First-principles data

Formula & Space group & measured & Functional & Remark & Result \\
\hline
C9H16B9CoP2 & No. 2 & - & DFT-HSE06 & - & calculated direct gap E_g^dir 2.89 eV; calculated band-gap energy (incl. SOC) 2.85 eV \\
Cr2NbV3P6O24 & No. 1 & - & DFT-HSE06 & - & calculated direct gap E_g^dir 2.21 eV \\
Cr2Li3O5 & No. 2 & - & DFT-HSE06 & - & calculated direct gap E_g^dir 2.00 eV \\
CsIrF6 & P-1 & - & DFT-HSE06 & - & calculated direct gap E_g^dir 2.00 eV \\
NpBi3Rb3S8 & No. 166 & - & DFT-HSE06 & - & calculated direct gap E_g^dir 2.37 eV \\
CoCrB2O6 & No. 148 & - & GW (G0W0@r2SCAN) & - & calculated direct gap E_g^dir 2.83 eV; calculated band-gap energy (incl. SOC) 2.82 eV; quasi-particle pole strength at the valence band top 0.70; Z factor at the conduction band edge 0.68 \\
BaPoO3 & P21/m & - & DFT-HSE06 & - & calculated direct gap E_g^dir 2.35 eV; calculated band-gap energy (incl. SOC) 2.18 eV; calculated direct band gap with SOC 2.19 eV \\
Ba4SiAs4 & No. 137 & - & DFT-HSE06 & - & calculated direct gap E_g^dir 0.95 eV; calculated band-gap energy (incl. SOC) 0.82 eV \\
RuCu3Tl2F12 & No. 12 & - & DFT-HSE06 & - & calculated direct gap E_g^dir 2.56 eV \\
ZrNiPr2O6 & No. 14 & - & DFT-HSE06 & 4f levels left out & calculated direct gap E_g^dir 5.23 eV \\
MnGeS3 & No. 14 & - & DFT-HSE06 & - & calculated direct gap E_g^dir 3.07 eV \\
(AsCl4)(AsF6) & P4/n & - & r2SCAN+rVV10 & - & calculated direct gap E_g^dir 3.69 eV \\
BaCuSe2O6 & No. 15 & - & DFT-HSE06 & - & calculated direct gap E_g^dir 4.10 eV \\
Pu3FeK2O12 & No. 12 & - & DFT-r2SCAN & - & calculated direct gap E_g^dir 0.86 eV; calculated band-gap energy (incl. SOC) 0.63 eV \\
MgCuF5 & No. 71 & - & DFT-HSE06 & - & calculated direct gap E_g^dir 3.98 eV \\
Fe2MgBa2B2P4O18 & No. 1 & - & DFT-HSE06 & - & calculated direct gap E_g^dir 3.86 eV \\
C7H10N2O & Pca21 & - & DFT-HSE06 & - & calculated direct gap E_g^dir 3.96 eV; calculated band-gap energy (incl. SOC) 3.96 eV \\
OsYLi4O6 & No. 5 & - & DFT-HSE06 & - & calculated direct gap E_g^dir 2.93 eV \\
LaCl2F & No. 15 & - & DFT-HSE06 & - & calculated direct gap E_g^dir 6.52 eV; calculated band-gap energy (incl. SOC) 6.45 eV \\
IrFrCl6 & No. 166 & - & DFT-HSE06 & - & calculated direct gap E_g^dir 0.94 eV \\
Dy3CeRb3Se8 & No. 166 & - & DFT-HSE06 & 4f levels left out & calculated direct gap E_g^dir 2.02 eV \\
Na3VO2(HIO6)·5H2O & No. 2 & - & DFT-HSE06 & - & calculated direct gap E_g^dir 4.57 eV; calculated band-gap energy (incl. SOC) 4.57 eV; calculated direct band gap with SOC 4.57 eV \\
C8H10Br2MnN4O2 & C2/c & - & r2SCAN+rVV10 & - & calculated direct gap E_g^dir 1.45 eV \\
BaCuCmO2(BO3) & No. 100 & - & DFT-HSE06 & - & calculated direct gap E_g^dir 3.44 eV; calculated band-gap energy (incl. SOC) 2.76 eV \\
Tm2CBrCl & No. 156 & - & DFT-HSE06 & 4f levels left out & calculated direct gap E_g^dir 1.74 eV \\
CmAtBr2 & No. 12 & - & DFT-HSE06 & - & calculated direct gap E_g^dir 4.18 eV; calculated band-gap energy (incl. SOC) 3.08 eV \\
SiO2 & P-1 & SiO2 (P42/mnm): optical gap = 8.75 eV (single crystal, 290 K, optical absorption threshold); SiO2 (hexagonal, P3121): band gap = 8.9 eV (direct) & DFT-HSE06 & - & calculated direct gap E_g^dir 7.69 eV; calculated band-gap energy (incl. SOC) 7.67 eV \\
C15H14FeO4 & No. 9 & - & DFT-HSE06 & - & calculated direct gap E_g^dir 4.35 eV; calculated band-gap energy (incl. SOC) 4.32 eV \\
NbAsF10 & No. 2 & - & DFT-HSE06 & - & calculated direct gap E_g^dir 7.02 eV; calculated band-gap energy (incl. SOC) 7.01 eV \\
PaTl2Br4F2 & No. 12 & - & DFT-HSE06 & - & calculated direct gap E_g^dir 2.88 eV \\
YTmRb2Te4 & No. 10 & - & DFT-HSE06 & 4f levels left out & calculated direct gap E_g^dir 2.00 eV \\
Al2WO6 & P42/mnm & - & GW (G0W0@r2SCAN) & - & calculated direct gap E_g^dir 3.55 eV; quasi-particle pole strength at the valence band top 0.76; Z factor at the conduction band edge 0.80; calculated band-gap energy (incl. SOC) 3.54 eV; calculated direct band gap with SOC 3.54 eV \\